compound & space group & system & measured & functional & theoretical band gap [eV] \\
\hline
tetragonal Si5C & #119 & +0.75% biaxial strain in the (001) plane & - & r2SCAN+D3(BJ) & 0.00 \\
monoclinic FrCs2I2Br & #8 & - & - & r2SCAN0 & 5.67 \\
InBPSb & R3m & -1% uniaxial strain along [0001] & - & HSE06 & 1.12 \\
orthorhombic CdMnTe2 & #25 & on the lattice of CdZnTe2 & unstrained CdMnTe2 (alloy, F-43m): band gap 2.1 eV (293 K, optical absorption edge) & PBEsol & 0.00 \\
trigonal SrPtTeO6 & #149 & -4.5% biaxial strain in the (0001) plane, other dimensions held & - & r2SCAN & 3.23 \\
trigonal InGaAlP3 & #156 & +1.5% biaxial strain in the (0001) plane & - & DD-RSH-CAM & 1.83 \\
tetragonal TiZrTa2Si2 & #107 & - & - & HSE06 & 0.00 \\
monoclinic Hf3ZrO8 & #12 & - & - & r2SCAN & 4.32 \\
MgZrIrIn & F-43m & - & - & LDA & 0.77 \\
orthorhombic K4Cu4SeS3 & #44 & -1.2% biaxial strain in the (010) plane & - & HSE06 & 1.43 \\
orthorhombic Pt3Cd & #65 & on the lattice of Pt3In & - & HSEsol+SOC & 0.00 \\
monoclinic HgBiOSe & #5 & - & - & AM05 & 0.99 \\